DFT results

Within PBEsol, Rh5Pd in P4/mmm is found to have an enthalpy of formation of 0.0 eV atom⁻¹.
Within MACE-MPA-0 (machine-learned potential), Nb₈AgPd₃ in #12 is found to have an enthalpy of formation of -0.2 eV atom⁻¹.
Within HSE12, RbNa₄CuO₂Se in #123 is found to have a Debye temperature from elastic constants of 278.3 K.
AgCNSe in #58 was studied in HSE06, where its calculated direct gap E_g,dir equals 3.012 eV.
Within WC, ordered Hf₀.₅Zr₀.₅B₂ in #47 is found to have an enthalpy of formation of -1.1 eV atom⁻¹.
GaAl₃N₃Sb in #8 was studied in TM, where its calculated VBM–CBM gap equals 0.0 eV.
ordered Mg₀.₅Cd₀.₅O in #160 (at 2 GPa) was studied in GW (G0W0 from r2SCAN), where its calculated direct gap E_g,dir equals 2.263 eV.
Zn₂Ga₃ScO₈ in #166 was studied in PBEsol, where its Debye temperature from elastic constants equals 552.0 K.
Within PET-OMAD-S (machine-learned potential), In5AlP5As in P3m1 is found to have an isotropic average of the lattice thermal conductivity tensor at 300 K of 19.74 W m⁻¹ K⁻¹, an in-plane (⊥ c) lattice thermal conductivity at 300 K of 22.07 W m⁻¹ K⁻¹, a lattice thermal conductivity κ_L along c at 300 K of 15.08 W m⁻¹ K⁻¹ and an orientation-averaged phonon thermal conductivity at 300 K for isotopically pure material of 19.80 W m⁻¹ K⁻¹.
Experimentally, unstrained MoC (NaCl type, Fm-3m) has a band gap of 0 eV (a metal, no gap). TiP-type molybdenum monocarbide (on the lattice of MoN) was studied in PBEsol, where its calculated VBM–CBM gap equals 0.0 eV.
CuIn₂SnBi in #156 (on the lattice of AuIn2SnBi) was studied in HISS, where its calculated VBM–CBM gap equals 0.0 eV.
Within r²SCAN, HfAlB₄ in #191 (2 + 2 superlattice) is found to have a V/N of 9 Å3/atom.
In experiments on YAlO3 (Pnma), the longitudinal speed of sound is 8.127 km/s (isotropic value from measured K). In experiments on YAlO3 (perovskite structure, Pnma), the transverse speed of sound is 4.57 km/s (polycrystal). YAlO3 in Imma was studied in SevenNet-0 (machine-learned potential), where its Hill shear modulus equals 86.46 GPa, its polycrystalline Young's modulus (Hill) equals 223.9 GPa, its maximum zone-centre phonon frequency ω_max of the modelled cell equals 734.7 cm^-1, its Poisson's ratio (Voigt–Reuss–Hill average) equals 0.295, its longitudinal wave speed c_L in a polycrystal equals 7.551 km s⁻¹ and its speed of sound (shear waves, polycrystal) equals 4.072 km s⁻¹.
Within PBEsol, CsNO₂ (cesium nitrite) in #44 (remark: doubtful) is found to have a hole effective mass (harmonic mean over directions) of 2.623 m0.
Within r²SCAN, SrPdP in P-6m2 is found to have a basal-plane ρλ of 11.26 10⁻¹⁶ Ω m² and a bulk resistivity × MFP, c direction of 77.19 10⁻¹⁶ Ω m².
Ba₄PI₄Br in #12 was studied in r²SCAN, where its calculated direct gap E_g,dir equals 1.968 eV.
Zr4CSb2P in P-3m1 was studied in PET-OMat-S (machine-learned potential), where its C44 equals 101.9 GPa, its Poisson's ratio (Voigt–Reuss–Hill average) equals 0.271, its longitudinal wave speed c_L in a polycrystal equals 5.613 km s⁻¹, its speed of sound (shear waves, polycrystal) equals 3.147 km s⁻¹ and its Debye temperature from elastic constants equals 386.2 K.
ordered Li₃As₀.₅P₀.₅ in #187 was studied in HSEsol, where its calculated direct gap E_g,dir equals 2.734 eV.
NbAu in Pmma was studied in PBEsol, where its DOS near E_F (about ±0.2 eV) equals 0.723 states/eV per atom, its avg. Fermi velocity v_F equals 4.520 10⁵ m/s, its Hill shear modulus equals 65.91 GPa, its polycrystalline Young's modulus (Hill) equals 178.4 GPa, its isotropically averaged Drude plasma energy equals 5.230 eV and its product of resistivity and electron mean free path, averaged over directions equals 9.547 10⁻¹⁶ Ω m².
HfTiC2 in Pmmn was studied in PBEsol (remark: without LO-TO splitting), where its maximum zone-center phonon frequency (no LO-TO splitting) equals 682 cm^-1.
Within LMBJ, SrMg₃S₄ in #123 is found to have a calculated direct gap E_g,dir of 3.518 eV.
Y2Na2S2TeSe in Amm2 was studied in PBEsol, where its effective mass of electrons equals 0.36 m0.
Within PBEsol, Sc₂MoAl₂Ga in #12 is found to have an enthalpy of formation of -0.5 eV atom⁻¹.
Within SOGGA, CaGa₂S₃Se in #1 is found to have an enthalpy of formation of -1.0 eV atom⁻¹.